ScZrNiSi4Te2 (Cmmm)
functional: r²SCAN
E$_{form}$: -0.70 eV atom⁻¹

Ga$_{4}$Pt$_{3}$Ge$_{3}$ (Im$\bar{3}$m)
functional: r²SCAN
calculated bandgap: 0.00 eV

Hf9ZrInGa3C6Sb (P3m1)
functional: r²SCAN
remark: the magnetic order is undecided
magnetic moment per atom: 0.04 Bohr magnetons per atom

Magnéli phase Ti$_{8}$O$_{15}$
functional: r²SCAN
cell volume per atom: 10.5 Å³ per atom
experiment: volume 10.52 Å³/atom (diffraction)

Sr3Hf2O7 (Ccce)
functional: r²SCAN
E$_{form}$: -3.53 eV atom⁻¹

SnZnLi$_{2}$Se$_{2}$S$_{2}$ (P2$_{1}$)
functional: r²SCAN
G: 18 GPa
elastic modulus: 46 GPa

zincblende GaAs (F$\bar{4}$3m)
functional: r²SCAN
E$_{form}$: -0.45 eV atom⁻¹
experiment: formation enthalpy -74.1 kJ/mol (zincblende, 298.15 K)

Mg4CdV3F16 (Imm2)
functional: r²SCAN+U
ρ: 3.83 g/cm^3
signed distance to the hull of all other phases (positive above): 25 meV/atom

CuCaN(001) slab (P4$_{2}$/mmc)
functional: r²SCAN
remark: may be polar
surface energy γ: 1.88 J m-2

WOS(11$\bar{2}$0) slab (R3m)
functional: r²SCAN+D4
IP: 4.86 eV

ZrScN$_{2}$ (I4$_{1}$/amd), interstitial hydrogen
functional: r²SCAN
H binding energy (one added atom): -1.53 eV
change in cell volume induced by one extra hydrogen atom: 3.1 Å^3
Δμ$_{tot}$ of the cell upon incorporation of a single H atom: 0.00 μB

Y$_{3}$CeN$_{4}$ (Pm$\bar{3}$m)
functional: r²SCAN
G: 112 GPa
elastic modulus: 271 GPa

ThCu$_{2}$SrS$_{4}$ (P2/m)
functional: DD-r²SCANH with spin-orbit coupling
DD-r2SCANH minimum direct gap minus fundamental gap: 0.09 eV

MoNa$_{2}$O$_{4}$ (Fd$\bar{3}$m)
functional: HSE
calculated minimum vertical gap between the valence and conduction bands: 6.16 eV
calculated E$_{g}$^SOC: 6.13 eV
ρ: 3.61 g/cm^3
signed distance to the hull of all other phases (positive above): -107 meV/atom
experiment: optical gap 4.57 eV (absorption edge from [F(R)hv]^2 plot, UV-Vis diffuse reflectance), density 3.6 g/cm³ (cubic, H1_1 type)

Zn$_{16}$O$_{19}$H$_{15}$F$_{13}$(1$\bar{1}$0) slab (P1)
functional: r²SCAN
surface energy γ: 0.52 J m-2

Ni$_{2}$B(111) slab (Fm$\bar{3}$m), NM calculation
functional: r²SCAN
electron work function: 4.63 eV

V$_{3}$O$_{7}$ (Pmma)
functional: r²SCAN
remark: the magnetic order is undecided
maximum local magnetic moment: 0.33 μB
μ_0M_s: 0.09 T
Fermi-level spin polarization magnitude: 100 %
energy of the lowest non-ferromagnetic order relative to the ferromagnetic state: 0.0 meV per magnetic atom

InCs$_{3}$I$_{4}$ (Im$\bar{3}$m)
functional: r²SCAN+rVV10
magnetic moment per atom: 0.00 Bohr magnetons per atom

V$_{4}$SnO$_{12}$ (C2)
functional: HSE
cell volume per atom: 14.9 Å³ per atom

Mg$_{13}$Cu$_{2}$O$_{16}$ (C2/m)
functional: r²SCANh
cell volume per atom: 9.4 Å³ per atom

Ta$_{4}$Mg$_{5}$O$_{15}$ (P1)
functional: GGA-PBEsol
K$_{0}$: 167 GPa

AlLuTe$_{3}$ (R3m)
functional: HSE06+D3
E$_{form}$: -0.99 eV atom⁻¹

W$_{3}$O$_{12}$S(100) slab (P2$_{1}$)
functional: r²SCAN+rVV10
electron affinity at the semilocal level: 7.41 eV
E$_{vac}$ − E$_{VBM}$ (semilocal DFT): 9.31 eV

Zn$_{2}$La$_{6}$O$_{6}$Te$_{2}$Se$_{3}$ (I$\bar{4}$m2)
functional: HSEsol
magnetic moment per atom: 0.00 Bohr magnetons per atom

CsTa3SnSb2 (C2/m)
functional: r²SCAN+rVV10
calculated bandgap: 0.00 eV

Cd$_{2}$Zn$_{4}$N$_{3}$H$_{6}$F$_{9}$ (Pmn2$_{1}$)
functional: HSEsol
E$_{form}$: -1.53 eV atom⁻¹

AlF$_{3}$ (P$\bar{1}$)
functional: HSE
calculated minimum vertical gap between the valence and conduction bands: 8.96 eV
experiment: AlF3 (R-3c): band gap 11.0 eV (approximate value)

DyLiS$_{2}$ (R$\bar{3}$m)
functional: HSE
remark: 4f moments left out
magnetic moment per atom: 0.00 Bohr magnetons per atom

Hf$_{4}$ThPb$_{5}$O$_{15}$ (R3c)
functional: r²SCAN
ρ: 9.86 g/cm^3
signed distance to the hull of all other phases (positive above): 77 meV/atom
cohesive energy (E$_{coh}$): 6.27 eV atom⁻¹

Zn11Ga6Ti6O32 (R-3m)
functional: HSE
E$_{form}$: -2.19 eV atom⁻¹

PbHfO3 (R3c), (01-12) surface
functional: r²SCAN
surface energy γ: 1.11 J m-2

Y$_{17}$MnGa$_5$HfO$_{36}$ (Cm)
functional: r²SCAN
K$_{0}$: 153 GPa